With GGA-PBEsol, we obtain for GdTiGe (I4/mmm) (under biaxial strain of -3% in the (001) plane) a lattice constant a of 3.882 Å, a lattice constant c of 15.81 Å, a density of 7.742 g/cm³, a mean distance to the nearest neighbour of 2.767 Å, a shortest distance from Gd to its first shell of neighbours of 2.901 Å and a longest distance from Gd to its first shell of neighbours of 3.566 Å. Experiment gives unstrained GdTiGe (I4/mmm) a = 4.08, c = 15.45 Å (diffraction).
With PBE+U, we obtain for YPb2Mn3O8 (P4/mmm) a lattice constant a of 3.906 Å and a lattice constant c of 11.88 Å.
Calculations on α-quartz GeO2 (external pressure of 5 GPa) with GGA-PBE yield a lattice constant a of 4.848 Å, a lattice constant c of 5.683 Å, a density of 4.505 g/cm³, a mean distance to the nearest neighbour of 1.772 Å and a mean distance from the Ge site to its 4 nearest neighbours of 1.776 Å. In the lab, GeO2 (quartz, P3121) at ambient pressure shows a = 4.98 Å. In the lab, GeO2 (trigonal, P3121) at ambient pressure shows a density of 4.21 g/cm³.
With GGA-PBEsol, we obtain for MnVP2 (Pmn2_1) (-1% strain applied along the [100] axis) a lattice constant a of 3.042 Å, a lattice constant b of 5.291 Å, a lattice constant c of 5.944 Å, a density of 5.827 g/cm³, a mean distance to the nearest neighbour of 2.301 Å and a shortest distance from V to its first shell of neighbours of 2.294 Å.
Calculations on HfMoN2 (P-3m1) (+2% biaxial strain in the (0001) plane) with LDA yield a lattice constant a of 2.966 Å, a lattice constant c of 5.668 Å, a density of 11.63 g/cm³, a mean distance to the nearest neighbour of 2.213 Å, a shortest distance from Hf to its first shell of neighbours of 2.243 Å and a longest distance from Hf to its first shell of neighbours of 2.243 Å.
Calculations on Sn3Si5C4Ge4 (P3m1) (external pressure of 5 GPa) with r²SCAN yield a lattice constant a of 3.594 Å, a lattice constant c of 24.23 Å, a density of 5.116 g/cm³, a mean distance to the nearest neighbour of 2.139 Å, a shortest distance from C to its first shell of neighbours of 1.874 Å and a longest distance from C to its first shell of neighbours of 2.197 Å.
With GGA-PBEsol, we obtain for 4H-SiC (-1% strain applied along the [11-20] axis) a lattice constant a of 3.081 Å, a lattice constant c of 10.10 Å, a density of 3.227 g/cm³, a mean distance to the nearest neighbour of 1.880 Å, a shortest distance from Si to its first shell of neighbours of 1.879 Å and a longest distance from Si to its first shell of neighbours of 1.897 Å. In the lab, unstrained SiC (4H, P63mc) shows a = 3.081, c = 10.085 Å and a density of 3.21 g/cm³.
Calculations on theta-TaN (P-6m2) (-3% biaxial strain in the (0001) plane) with GGA-PBEsol yield a lattice constant a of 2.835 Å, a lattice constant c of 2.906 Å, a density of 16.00 g/cm³, a mean distance to the nearest neighbour of 2.189 Å, a shortest distance from N to its first shell of neighbours of 2.189 Å and a longest distance from N to its first shell of neighbours of 2.189 Å. Measurements on unstrained TaN (P-6m2) find a = 2.94, c = 2.89 Å (single crystal, single-crystal XRD). Measurements on unstrained TaN (phase not stated) find a density of 13.8 g/cm³ (given as specific gravity).
With GGA-PBE, we obtain for LiZn3B (P6/mmm) (at 3 GPa) a lattice constant a of 5.205 Å, a lattice constant c of 5.687 Å, a density of 5.323 g/cm³, a mean distance to the nearest neighbour of 2.312 Å, a shortest distance from Li to its first shell of neighbours of 2.844 Å and a longest distance from Li to its first shell of neighbours of 3.043 Å.
Calculations on SrMn2P2 (P-3m1) with GGA-PBEsol yield a lattice constant a of 3.772 Å, a lattice constant c of 7.054 Å, a density of 4.956 g/cm³ and a mean distance to the nearest neighbour of 2.384 Å.
With GGA-PBE, we obtain for LiAgO (R3m) a lattice constant a of 3.231 Å, a lattice constant c of 49.01 Å, a density of 5.884 g/cm³, a mean distance to the nearest neighbour of 2.109 Å and a shortest distance from Ag to another atom of 2.141 Å.
With GGA-PBEsol, we obtain for Ni2SiO4 (Fd-3m) (+2.4% biaxial strain in the (111) plane) a lattice constant a of 8.090 Å, a density of 5.263 g/cm³, a mean distance to the nearest neighbour of 1.782 Å, a shortest distance from Si to its first shell of neighbours of 1.672 Å, a longest distance from Si to its first shell of neighbours of 1.677 Å and a strain normal to the (111) plane of -2.299 %. As measured, Ni2SiO4 (spinel, Fd-3m) has a = 8.02 Å (high-pressure phase). As measured, unstrained Ni2SiO4 (spinel, Fd-3m) has a density of 5.35 g/cm³ (298 K, X-ray).
Calculations on SnWO5 (Pmn2_1) with r²SCAN yield a lattice constant a of 3.802 Å, a lattice constant b of 3.871 Å, a lattice constant c of 13.38 Å, a density of 6.455 g/cm³, a mean distance to the nearest neighbour of 1.882 Å and a shortest distance from Sn to its first shell of neighbours of 1.934 Å.
Calculations on Lu3Ni8Al (P6_3/mmc) with GGA-PBE yield a lattice constant a of 4.984 Å and a lattice constant c of 15.84 Å.
With r2SCAN+D3(BJ), we obtain for WMoS3Se (P3m1) (under biaxial strain of +2.4% in the (0001) plane) a lattice constant a of 3.276 Å, a lattice constant c of 12.42 Å, a density of 6.542 g/cm³, a mean distance to the nearest neighbour of 2.443 Å, a shortest distance from S to its first shell of neighbours of 2.418 Å and a longest distance from S to its first shell of neighbours of 2.431 Å.
Calculations on Zn7S2Se5 (R3m) with GGA-PBE yield a lattice constant a of 3.998 Å, a lattice constant c of 68.58 Å, a density of 4.810 g/cm³, a mean distance to the nearest neighbour of 2.431 Å, a shortest distance from Zn to its first shell of neighbours of 2.358 Å and a longest distance from Zn to its first shell of neighbours of 2.486 Å.